{"formula": "orthorhombic barium hydride", "xc": "PBEsol", "mean atomic volume [Å3/atom]": 17.8, "lab value": "volume = 18.54 Å³/atom (diffraction)"}
{"formula": "rhombohedral AgBiSe2", "sg": "R-3m", "case": "+3% uniaxial strain along [0001]", "xc": "HSE06@PBE", "theoretical band gap [eV]": 0.90, "lab value": "unstrained AgBiSe2 (P-3m1): band gap = 0.6 eV (at an unstated temperature)"}
{"formula": "Nb3VC2N2", "sg": "P3m1", "xc": "PET-OMAD-S (machine-learned potential)", "mean atomic volume [Å3/atom]": 10.4}
{"formula": "CMn3Zn", "sg": "No. 221", "case": "spins alternating (111) planes", "xc": "RPBE", "magnetic moment per atom [μB/atom]": 0.00, "lab value": "CMn3Zn (perovskite, Pm-3m): saturation moment per atom = 0.948 μB (printed per Mn atom)"}
{"formula": "manganese disulfide (MnS2)", "sg": "No. 58", "xc": "PBE", "DOS near EF (about ±0.2 eV) [states/eV per atom]": 0.262, "largest atomic spin magnetic moment [Bohr magnetons]": 1.086, "lab value": "MnS2 (pyrite, Pa-3): ordered moment = 5 μB (for Mn)"}
{"formula": "ordered Sn0.125Si0.875", "sg": "No. 160", "case": "on the lattice of GeSi7", "xc": "PBE", "mean distance to the closest neighbouring atom [Å]": 2.342, "average Sn-site bond length (4 nearest neighbors) [Å]": 2.497}
{"formula": "C10GeSi8Sn", "sg": "No. 6", "xc": "GLLB-SC", "hole effective mass (harmonic mean over directions) [mₑ]": 0.656}
{"formula": "layered hexagonal aluminum nitride", "xc": "PBEsol", "remark": "without LO-TO splitting", "highest phonon wavenumber at q = 0 (without LO–TO splitting) [cm⁻¹]": 688, "lab value": "AlN (F-43m): highest zone-centre phonon = 646 cm⁻¹ (film, infrared spectroscopic ellipsometry)"}